Calculated properties

According to PBEsol+D3, a sheet of Sn2GeSe6 (P-31m) (1 layer) has an ionization energy of 5.71 eV. At the LDA level, the (0 1 0) face of baddeleyite (ZrO2) (7.9 Å film) shows an ionization energy of 3.89 eV. At the HSE06 level, the (1 1 0) face of CuTlSe2 (I-42d) (6.2 Å film) shows an ionization energy of 5.47 eV. At the GGA-PBE level, the (1 1 0) face of CaO (13.7 Å film) shows an ionization energy of 3.66 eV. According to HSE06@PBE, the (0 0 1) face of YNbO4 (P2/c) (5.3 Å film) has an ionization energy of 8.45 eV. According to r²SCAN, the (1 0 0) face of HfSnO4 (Cmmm) (6.8 Å film) has an ionization energy of 8.00 eV. At the PBE0@PBE level, the (1 0 0) face of tetragonal HfO2 (5.3 Å film) shows an ionization energy of 6.13 eV. According to HSE06, Sb substituting for Se in a sheet of Al2SeS (1 in 9) has an ionization energy of 5.63 eV. According to HSE06@PBE, the (1 1 0) face of cubic SrF2 (6.1 Å film) has an ionization energy of 8.06 eV. Measurements on SrF2 (Fm-3m) find an ionisation energy of 10.96 eV (printed as work function, counted from valence band top). According to LDA, a 2D form of ZnCl2 (R-3m) (1 layer) has an ionization energy of 7.99 eV. At the GGA-PBEsol level, a 2D form of CrSiTe3 shows an ionization energy of 4.94 eV. At the LDA level, the (0 0 1) face of In2O3 (C2/c) (10.6 Å film) shows an ionization energy of 6.64 eV. In the lab, In2O3 (Ia-3) shows an ionisation energy of 8.15 eV. According to GGA-PBE, a 2D form of InCl has an ionization energy of 5.25 eV. At the r²SCAN level, the (110) surface of Lu2Si2O7 (C2/m) (10.6 Å film) shows an ionization energy of 6.93 eV. According to GGA-PBE, a 2D form of SnPtS4 (P2/m) (2 layers) has an ionization energy of 6.11 eV. At the GGA-PBE level, the (1 1 0) face of SnGeSeTe (P4mm) (5.9 Å film) shows an ionization energy of 4.21 eV. At the r²SCAN level, the (001) surface of Na3SbS4 (I-43m) (17.8 Å film) shows an ionization energy of 6.46 eV. According to GGA-PBE, the (11-20) surface of Cd2SeTe (P3m1) (4.4 Å film) has an ionization energy of 5.67 eV. According to r2SCAN+D4, a sheet of Bi3SbS2Te4 (Cm) (2 layers) (remark: doubtful) has an ionization energy of 4.99 eV. At the HSE03 level, the (0 0 1) face of ZrOSe (P2_13) (11.6 Å film) shows an ionization energy of 4.87 eV. According to LAK, the (0 0 1) face of TiO2(B) (19.0 Å film) has an ionization energy of 7.31 eV. Measurements on TiO2 (P42/mnm) find an ionisation energy of 7.36 eV (single crystal, (001) face, photoelectron spectroscopy). At the r²SCAN level, the (1 1 0) face of CaV2O6 (C2/m) (10.4 Å film) shows an ionization energy of 7.64 eV. According to PBE+D3(BJ), a 2D form of InGaSe2 (P3m1) (1 layer) (remark: doubtful) has an ionization energy of 5.84 eV. At the GGA-PBE level, a 2D form of GeBi2Te4 (R3m) (1 layer) (remark: doubtful) shows an ionization energy of 5.28 eV. According to GGA-PBEsol, the (10-10) surface of Al5GaN6 (P31m) (9.4 Å film) has an ionization energy of 5.89 eV. According to HSE06@PBE, the (0 0 1) face of rock-salt YN (Fm-3m) (22.1 Å film) has an ionization energy of 3.95 eV. According to r²SCAN, the (0 0 1) face of tetragonal GeO2 (7.2 Å film) has an ionization energy of 7.39 eV. According to LDA, a 2D form of GeSb2Se4 (R3m) (1 layer) (remark: doubtful) has an ionization energy of 4.90 eV. According to PBE+D3(BJ), a 2D form of Mo2S3Se (C2/m) (2 layers) has an ionization energy of 4.96 eV. According to GGA-PBE, a (110) thin film of TlAs (about 9 Å thick, with P for the outermost As) has an ionization energy of 4.92 eV. According to r2SCAN+D3(BJ), a 2D form of matlockite-type CaHBr (1 layer) has an ionization energy of 7.12 eV. At the PBE+D3(BJ) level, a sheet of WSSe (P-3m1) (3 layers) (remark: doubtful) shows an ionization energy of 4.46 eV.